Computed values

1. CrSBr [Pmmn], at 4 GPa: DFT-LDA magnetic moment per atom 1.00 μB/atom [measured: CrSBr (orthorhombic layered van der Waals, Pmmn) at ambient pressure: saturation moment per atom = 0.9167 μB (single crystal, in a saturating field, magnetization)]
2. hafnium(III) nitride [P63/mmc, #194], under uniaxial strain of +1.2% in the [0001] direction: DFT (PBE) (remark: doubtful) mean carrier speed at the Fermi energy 5.044 10⁵ m/s
3. ReWTe4 [P-6m2, #187], P = 4.5 GPa: rev-vdW-DF2 relative volume change -9.442 %
4. ordered Sn0.5Ge0.5S2 [P-421m, #113]: DFT (PBE) ΔH_f -0.03 eV atom⁻¹